Computed values

Task: estimate the DFT (r2SCAN) result for rhombohedral Y3Zr3TaN8 (No. 166).
Answer: lattice constant a 6.518 Å and lattice constant c 16.54 Å

Task: estimate the HSEsol result for a (110)-oriented slab of MgC2 (ca. 14 Å thick).
Answer: calculated band gap 3.46 eV

Q: What does vdW-DF-cx give for orthorhombic TaNb2WSe8 (No. 25)?
A: The density of states within about 0.4 eV of the Fermi level is 0.596 states/eV per atom.

Task: estimate the DFT (r2SCAN) result for tetragonal BaRu2BP (No. 107).
Answer: density of states within about 0.2 eV of the Fermi level 0.220 states/eV per atom, shear modulus (Hill average) 51.19 GPa, Young's modulus (Hill average) 130.2 GPa, elastic constant C11 225.7 GPa, elastic constant C12 73.29 GPa and elastic constant C13 50.88 GPa

Task: estimate the PET-OMat-S (machine-learned potential) result for the (101) surface of Sr4IrAu (P4/mmm) (4.2 Å film).
Answer: surface energy 0.33 J/m2

Task: estimate the DFT (r2SCAN) result for rhombohedral V3MoO6 (No. 146) (remark: doubtful).
Answer: lattice constant a 4.966 Å and lattice constant c 14.35 Å

Measurements on Zr3O (R-3c) find a volume of 17.83 Å³/atom (diffraction).
Task: estimate the DFT (r2SCAN) result for Zr3O (P-31c).
Answer: volume 18.0 Å³/atom

Task: estimate the vdW-DF2 result for Se substituting for S (site 1 of 6) in NbWMoS6 (P3m1) (1 in 24) (remark: doubtful: it includes the strain energy of another functional's geometry).
Answer: substitution energy 0.93 eV

Q: What does CAM-B3LYP give for trigonal WSnS4 (No. 164)?
A: The calculated widest gap near the Fermi level is 2.936 eV and the calculated gap between filled and empty levels is 2.936 eV.

Task: estimate the DFT (LDA) result for Tl-site Cd (CdTl) (6-fold site) in orthorhombic Nb2Tl5S4Cl9 (No. 71) (1 out of 10) (remark: doubtful: it includes the strain energy of another functional's geometry).
Answer: substitution energy 0.82 eV

Q: What does DFT (r2SCAN) give for LaNiO6At (P312)?
A: The lattice constant a is 5.298 Å and the lattice constant c is 5.190 Å.

Task: estimate the rSCAN result for tetragonal CdIn2SiAs4 (No. 121) (remark: doubtful: it includes the strain energy of another functional's geometry).
Answer: formation energy -0.29 eV/atom

Task: estimate the DFT (r2SCAN) result for a neutral C interstitial in PtAu3 (Pmm2) (32-atom cell).
Answer: density of states within about 0.4 eV of the Fermi level 0.369 states/eV per atom

Task: estimate the PET-OMat-S (machine-learned potential) result for a neutral Al vacancy defect (VAl) in L12 Ni3Al (32-atom supercell, Ni-rich conditions).
Answer: formation energy 2.01 eV

Task: estimate the DFT (r2SCAN) result for orthorhombic SrCuInSeS2 (No. 36).
Answer: hole mass (harmonic mean over directions) 0.811 m_e and energy of mixing from SrCuInS3 and SrCuInSe3 in the Cmcm structure -4.11 meV/atom

Q: What does HSEsol give for Pt-site Y (YPt) in Cr3Si-type Ti3Pt (12.5% Y-doped)?
A: The density of states within about 0.4 eV of the Fermi level is 0.746 states/eV per atom.

As measured, Bi2O2Se (I4/mmm) has a volume of 18.49 Å³/atom (diffraction).
Task: estimate the DFT (PBEsol) result for Bi2O2Se (C2/c).
Answer: volume 19.3 Å³/atom

Q: What does r2SCAN-L give for tetragonal Y4P3Se (No. 139)?
A: The density of states within about 0.4 eV of the Fermi level is 0.232 states/eV per atom.

Task: estimate the DFT (PBEsol) result for a neutral Rh vacancy defect (VRh) in tetragonal Ca2RhPd3Ge4 (No. 115) (40-site supercell).
Answer: density of states within about 0.4 eV of the Fermi level 0.464 states/eV per atom

Q: What does HISS give for triclinic Be6Nb8V (No. 1) (closely spaced dopants)?
A: The density of states within about 0.4 eV of the Fermi level is 0.737 states/eV per atom.

Q: What does SOGGA give for Ta-site Zr (ZrTa) in tetragonal TaW7 (No. 123) (1 out of 4)?
A: The density of states within about 0.4 eV of the Fermi level is 0.401 states/eV per atom.

Task: estimate the DFT (PBEsol) result for a (001)-oriented slab of YScSb2 (≈8-Å-thick layer, film plane {110} in the underlying cubic frame).
Answer: density of states within about 0.2 eV of the Fermi level 0.253 states/eV per atom

Task: estimate the DFT (PBEsol) result for Zr2SiGeO8 (I-4m2).
Answer: bulk modulus 214 GPa

Task: estimate the DFT (r2SCAN) result for a neutral Al vacancy defect (VAl) (site 4 of 4) in trigonal InGaAl4P6 (No. 156) (relative to the pure elements, supercell of 48 atoms).
Answer: formation energy 5.11 eV

Measurements on undoped HfSe2 (CdI2 type, P-3m1) find a band gap of 1.13 eV (indirect, optical absorption).
Task: estimate the hybrid DFT (HSE06) result for Te substituting for Hf in 1T-HfSe2 (P-3m1) (1 in 9).
Answer: calculated widest gap near the Fermi level 1.421 eV and calculated gap between filled and empty levels 1.421 eV

Q: What does DFT (PBEsol) give for a (010)-oriented surface of monoclinic AgCdInSe3 (No. 8) (8.5 Å thick film)?
A: The ionization potential is 5.53 eV.

Task: estimate the DFT (PBEsol) result for neutral antisite Pd on the Ta sublattice (PdTa) in tetragonal TaNb6Pd (No. 139) (relative to the pure elements, supercell of 32 atoms).
Answer: formation energy -0.49 eV

Task: estimate the DFT (r2SCAN) result for Mn-site Cr (CrMn) in rhombohedral Mn2Pd4SnSb (No. 166) (1 out of 8).
Answer: lattice constant a 4.533 Å, lattice constant c 22.21 Å, mean distance from the doped site to its 8 nearest neighbours 2.827 Å and change in volume per atom -0.041 %

Task: estimate the r2SCAN+SOC result for the (010) surface of W2Si (Fddd) (6.3 Å film).
Answer: density of states within about 0.2 eV of the Fermi level 0.681 states/eV per atom

Task: estimate the DFT (r2SCAN) result for Ge substituting for Al (next to 8 Al and 4 V) in VAl2 (Fddd) (1 in 32).
Answer: lattice constant a 5.397 Å, lattice constant b 5.397 Å, lattice constant c 23.70 Å, mean distance from the doped site to its 12 nearest neighbours 2.719 Å and change in volume per atom 0.033 %

Task: estimate the SevenNet-0 (machine-learned potential) result for a neutral Gd vacancy defect (VGd) in hexagonal CsGdS2 (No. 194) (relative to the pure elements, supercell of 32 atoms).
Answer: formation energy 8.29 eV

Q: What does N12 give for Ti-site Nb (NbTi) in hexagonal Ti2RhPtGa2 (No. 187) (25% Nb-doped)?
A: The density of states within about 0.4 eV of the Fermi level is 0.565 states/eV per atom.